1. WMoS₃Se [C2/m]: rVV10 volume per atom 19.3 A^3/atom
2. Sr₂N₂F [C2/c]: r2SCAN volume per atom 17.9 A^3/atom
3. NaLiBe₂P₂ [P3̄m1]: r2SCAN volume per atom 15.5 A^3/atom
4. cubic perovskite barium zirconate: HSE06 volume per atom 14.7 A^3/atom [measured: volume = 14.73 Å³/atom (diffraction)]
5. Ba₂AuN [R3m]: r2SCAN+D4 volume per atom 27.8 A^3/atom
6. Zr₄Ru [R3̄m]: r2SCAN volume per atom 20.6 A^3/atom
7. TiCl₃ (titanium trichloride) [C2/c]: rVV10 volume per atom 22.9 A^3/atom [measured: volume = 23.45 Å³/atom (diffraction)]
8. LaAu₄ [I4/mmm]: PET-OMat-S (machine-learned potential) volume per atom 22.1 A^3/atom
9. Ti₃Pd₃Si₂Ge [P6̄]: PET-MAD-S 1.6 (machine-learned potential) volume per atom 15.0 A^3/atom
10. TaTiCo6 [Pmm2]: PBEsol volume per atom 11.5 A^3/atom
11. La₂Cu₂O₅ [Pbam]: PBEsol volume per atom 12.0 A^3/atom [measured: volume = 12.44 Å³/atom (10 K, diffraction)]
12. Bi₈Te₃SeS₂ [Pm]: GFN1-xTB (tight binding) (remark: doubtful: it relaxed to a cell whose proportions differ from the given one's by over 8%) volume per atom 28.4 A^3/atom